Simulation summary

In the lab, VBO3 (R-3c) shows a volume of 8.64 Å³/atom (diffraction). At the vdW-DF-C09 level, calcite-type vanadium borate (without spin polarization) shows a cell volume per atom of 8.6 Å³ per atom.
According to optB88-vdW, 1T-hafnium disulfide (biaxially strained by -1.5% in the (0001) plane) has an energy relative to the unstrained structure of 5.520 meV atom⁻¹ and a mean in-plane normal stress in the tension-positive convention of -2.714 GPa.
According to PBE+U, Sr2MnP2O9 [P21/m] has a cell volume per atom of 13.2 Å³ per atom.
According to r2SCAN meta-GGA, BaCdSb$_{2}$ [No. 139] (biaxially strained by -4.5% in the (001) plane) has a cell volume per atom of 30.7 Å³ per atom.
In the lab, Al0.75Ga0.25N (alloy, wurtzite, P63mc) shows a band gap of 5.25 eV (film, 300 K, deep-UV photoluminescence). According to PBE+D3, GaAl$_{3}$N$_{4}$ [No. 8] (biaxially strained by +1% in the (001) plane) has a calculated VBM–CBM gap of 3.44 eV.
At the r²SCAN+rVV10 level, a sheet of PbSnSe3 (+2.4% uniaxial strain in its plane, at right angles to a shortest lattice vector, other dimensions held) shows a mean density of states in a window of roughly ±0.2 eV centred on E$_{F}$ of 0.343 states/eV per atom.
At the DFT (PBEsol) level, TiGeSi [F222] shows a d$_{max}$ from Si to its first coordination shell of 2.809 Å.
According to DFT (PBE), PdPtGeSi [No. 6] has an average nearest-neighbor distance at the 10-coordinate Pd site of 2.734 Å.
At the DFT (PBEsol) level, RuPtPdNi [No. 47] (under +1.5% shear between [001] and [010]) shows a mean density of states in a window of roughly ±0.2 eV centred on E$_{F}$ of 1.511 states/eV per atom, an energy relative to the unstrained structure of 1.324 meV atom⁻¹ and a tangential stress of 2.130 GPa.
According to optB86b-vdW, Ta2Nb3C5 [P-6m2] (on the lattice of Ta2Nb3N5) has a mean density of states in a window of roughly ±0.2 eV centred on E$_{F}$ of 0.735 states/eV per atom.
At the PBEsol+D3 level, CdHgSTe [No. 160] (under 1.5 GPa pressure) shows a cell volume per atom of 27.5 Å³ per atom.
At the PET-OMAD-S (machine-learned potential) level, ZrW$_{2}$MoN$_{4}$ [No. 10] shows a bulk modulus B$_{0}$ of 327 GPa.
According to DFT (PBE), NaSnP [P63mc] (+1% biaxial strain in the (10-10) plane) (remark: doubtful) has a mean electronic dielectric constant ε$_{∞}$ of 10.54 and a mean long-wavelength refractive index of 3.246.
According to DFT (PBEsol), BaAl$_{2}$SnO$_{6}$ [No. 155] has an a of 5.338 Å, a lattice parameter c of 13.35 Å, a mass per unit volume of 6.142 g/cm3 and a mean nearest-neighbor separation of 1.997 Å.
According to WC, Ru$_{2}$Co$_{2}$PdNi$_{3}$ [No. 25] (in the Fe$_{2}$Co$_{2}$PdNi$_{3}$ lattice) has a net magnetic moment μ of 0.57 μB per atom.
At the MACE-MPA-0 (machine-learned potential) level, Sc$_{2}$TaNbO$_{8}$ [No. 30] shows an E$_{form}$ of -3.21 eV/atom.
At the DFT-LDA level, a sheet of BiTeI (bismuth telluroiodide) (-0.75% equibiaxial in-plane strain) (remark: doubtful) shows an ionization potential (IP) of 5.66 eV.
According to DFT (PBE), NaLiBi$_{2}$O$_{6}$ [No. 146] (in the NaLiNb$_{2}$O$_{6}$ lattice) has a mean nearest-neighbor separation of 2.056 Å and an average nearest-neighbor distance at the 3-coordinate Bi site of 2.071 Å.
Measurements on unstrained PbTe (rocksalt, Fm-3m) find a smallest direct gap of 0.32 eV (300 K). According to PBE0@PBE, rock-salt lead telluride [No. 225] (biaxially strained by -1.5% in the (110) plane) has a calculated minimum direct band gap of 1.575 eV.
According to LAK, Sc3Co2Ge3 [Cmcm] (+2% biaxial strain in the (001) plane, other dimensions held) has a calculated VBM–CBM gap of 0.00 eV.
According to PET-OMat-S (machine-learned potential), AuCo4GaS8 [F-43m] has a bulk modulus B$_{0}$ of 108 GPa.
Measurements on Ru (P63/mmc) at ambient pressure find a = 2.71 Å (surface lattice constant of (0001)). Measurements on Ru (hcp, P63/mmc) at ambient pressure find a density of 12.37 g/cm³. According to DFT (PBEsol), hcp ruthenium [No. 194] (under 6 GPa pressure) has an a of 2.672 Å, a lattice parameter c of 4.231 Å, a mass per unit volume of 12.83 g/cm3 and a mean nearest-neighbor separation of 2.618 Å.
At the GW (G₀W₀@PBEsol) level, TiSiC2 [P3m1] (+2% biaxial strain in the (0001) plane, other dimensions held) shows a calculated minimum direct band gap of 1.822 eV.
At the rev-vdW-DF2 level, GaAl2BN4 [Pmm2] (at 2 GPa) shows a d$_{max}$ from B to its first coordination shell of 1.473 Å and a change in cell volume of -6.241 %.
At the DFT (PBEsol) level, a sheet of PdTaNbSe$_{6}$ (in the PdTaNbS$_{6}$ lattice) shows an electron work function of 5.11 eV.
According to DFT (PBEsol), FeCo$_{2}$ [No. 187] has a cell volume per atom of 10.3 Å³ per atom.
According to MACE-MPA-0+D3(BJ) (machine-learned potential), Li2TiTeO6 [R3] has a cell volume per atom of 10.0 Å³ per atom.
According to PET-OMat-S (machine-learned potential), HFeSe2 [Pnnm] (remark: without LO-TO splitting) has a maximum zone-center phonon frequency (no LO-TO splitting) of 962 1/cm.
At the DFT (PBE) level, AlGe$_{2}$TaO$_{6}$ [No. 225] (under 8 GPa pressure) shows a calculated minimum direct band gap of 2.022 eV.
At the DFT (PBE) level, AuHgPbP$_{2}$ [No. 8] (-3.6% [001] uniaxial strain) shows a mean density of states in a window of roughly ±0.2 eV centred on E$_{F}$ of 0.382 states/eV per atom.
According to DFT-LDA, RuRhAl$_{2}$ [No. 123] has a mean density of states in a window of roughly ±0.2 eV centred on E$_{F}$ of 0.416 states/eV per atom and a mean carrier speed at the Fermi energy of 5.462 10⁵ m/s.
Experiment gives Mg3Hg (P63/mmc) a volume of 22.16 Å³/atom (diffraction). According to PET-MAD-S 1.6 (machine-learned potential), Mg$_{3}$Hg [No. 194] has a cell volume per atom of 20.6 Å³ per atom.